{"formula": "hexagonal GaRhZn2(0001) surface", "sg": "P63/mmc", "case": "7.9-Å-thick slab", "xc": "DFT-LDA", "calculated bandgap [eV]": 0.0}
{"formula": "triclinic Bi3P4S4Sb", "sg": "P1", "xc": "vdW-DF-cx", "remark": "doubtful: it includes the strain energy of another functional's geometry", "formation enthalpy [eV per atom]": -0.1}
{"formula": "trigonal Al3As2GaSb2(11-20) surface", "sg": "P3m1", "case": "4.2-Å-thick slab", "xc": "PET-OMAD-S (machine-learned potential)", "surface energy [J m-2]": 0.5}
{"formula": "rhombohedral HgSe2Te3Zn4", "sg": "R3m", "xc": "MACE-MPA-0 (machine-learned potential)", "volume [Å³/atom]": 29}
{"formula": "tetragonal Ga5MoSc2", "sg": "I4mm", "case": "Y substitutional on Sc (YSc), 1 out of 8", "xc": "GGA-PBEsol", "average DOS within approximately ±0.4 eV of the Fermi level [states/eV per atom]": 0.427}
{"formula": "tetragonal HfInScZn(110) surface", "sg": "P4mm", "case": "6.7-Å-thick slab", "xc": "r²SCAN", "average DOS within approximately ±0.2 eV of the Fermi level [states/eV per atom]": 0.928}
{"formula": "Al7P4As3", "sg": "R3", "case": "Si substituting for P (site 2 of 2), 1 in 12", "xc": "r²SCAN", "lattice parameter a [Å]": 10.44, "c-axis lattice parameter [Å]": 9.631, "mean distance between the dopant and its 4 nearest neighbours [Å]": 2.422, "relative change in volume per atom [%]": 0.684}
{"formula": "Cu10Sn3", "sg": "P63/m", "case": "In substituting for Sn, 1 in 6", "xc": "r²SCAN", "lattice parameter a [Å]": 7.250, "c-axis lattice parameter [Å]": 7.892, "mean distance between the dopant and its 13 nearest neighbours [Å]": 2.766, "relative change in volume per atom [%]": -0.196}
{"formula": "orthorhombic AlGa2Mg3(010) surface", "sg": "Ibam", "case": "7.1-Å-thick slab", "xc": "r²SCAN", "calculated bandgap [eV]": 0.0}
{"formula": "tetragonal AgAlSe2 (silver aluminium selenide)", "sg": "P-4m2", "case": "Cd substitutional on Ag (CdAg), 1 out of 8", "xc": "r²SCAN", "calculated largest Eg near the Fermi energy [eV]": 1.125, "calculated HOMO-LUMO gap [eV]": 0.000, "measured": "undoped AgAlSe2 (I-42d): band gap = 2.55 eV"}
{"formula": "Sc2AuAl3", "sg": "R-3m", "case": "Ag substituting for Au, 1 in 8", "xc": "r²SCAN", "average DOS within approximately ±0.4 eV of the Fermi level [states/eV per atom]": 0.654}
{"formula": "rhombohedral CrMn3Ta2", "sg": "R-3m", "case": "Zn substitutional on Mn (ZnMn), 16.7% Zn substitution", "xc": "GGA-PBEsol", "average DOS within approximately ±0.4 eV of the Fermi level [states/eV per atom]": 1.113, "degree of spin polarisation around EF [%]": 2.95}
{"formula": "LaPt4Zn2Al", "sg": "R-3m", "xc": "r²SCAN", "average DOS within approximately ±0.2 eV of the Fermi level [states/eV per atom]": 0.420}
{"formula": "Pd5CuGa6", "sg": "Cmmm", "case": "(010) surface, 13.0 Å film", "xc": "HISS", "average DOS within approximately ±0.2 eV of the Fermi level [states/eV per atom]": 0.256}
{"formula": "Mg2Cd3S4Se", "sg": "Imm2", "xc": "GGA-PBEsol", "average electron effective mass [mₑ]": 0.17}
{"formula": "Cr5Fe3", "sg": "Cmmm", "case": "(010) surface, 3.9 Å film", "xc": "r²SCAN", "remark": "doubtful: the cells may be in different spin or electronic states, so their differences needn't come from the stated change", "magnetic moment [Bohr magnetons per atom]": 1.0}
{"formula": "IrScYZn", "case": "slab model of the (110) surface, around 10 Å in thickness", "xc": "BEEF-vdW", "average DOS within approximately ±0.2 eV of the Fermi level [states/eV per atom]": 0.813}
{"formula": "tetragonal Ni5SiTi", "sg": "P4/mmm", "case": "Ag substitutional on Ni (AgNi) (12-fold site), 1 out of 20", "xc": "MS-B86bl", "average DOS within approximately ±0.4 eV of the Fermi level [states/eV per atom]": 0.518}
{"formula": "trigonal AuPt2", "sg": "P-3m1", "xc": "r²SCAN", "calculated bandgap [eV]": 0.0}
{"formula": "Ge3Si2C", "sg": "P3m1", "xc": "r²SCAN", "lattice parameter a [Å]": 3.687, "c-axis lattice parameter [Å]": 9.180}
{"formula": "Ca3In12Sn", "sg": "P4/mmm", "case": "Pb substituting for In (site 3 of 5), 1 in 24", "xc": "optB88-vdW", "remark": "doubtful: it includes the strain energy of another functional's geometry", "substitutional energy [eV]": 0.1}
{"formula": "tetragonal As2Ga4NP", "sg": "I-42m", "case": "Ge substitutional on Ga (GeGa), 1 out of 16", "xc": "HSE", "calculated largest Eg near the Fermi energy [eV]": 0.699, "calculated HOMO-LUMO gap [eV]": 0.000}
{"formula": "rhombohedral BiGaGe2Te5", "sg": "R3m", "xc": "r²SCAN+rVV10", "average DOS within approximately ±0.4 eV of the Fermi level [states/eV per atom]": 0.312}
{"formula": "BaZn2Al", "sg": "R3m", "case": "(11-20) surface, 8.7 Å film", "xc": "sX-LDA", "remark": "doubtful", "average DOS within approximately ±0.2 eV of the Fermi level [states/eV per atom]": 0.437}